Computed values

rock-salt HfN (Fm-3m) by r²SCAN -> Poisson's ratio (Voigt–Reuss–Hill average) 0.253, polycrystalline longitudinal elastic wave velocity vl 6.063 km/s, aggregate shear-wave velocity VS 3.486 km/s, Debye temperature from elastic constants 509.4 K; vs lab value: Poisson's ratio = 0.28 (sound velocity), Debye temperature = 421 K (B1, calorimetric, computed per mole of metal atoms, not per mole of all atoms, low-temperature specific heat)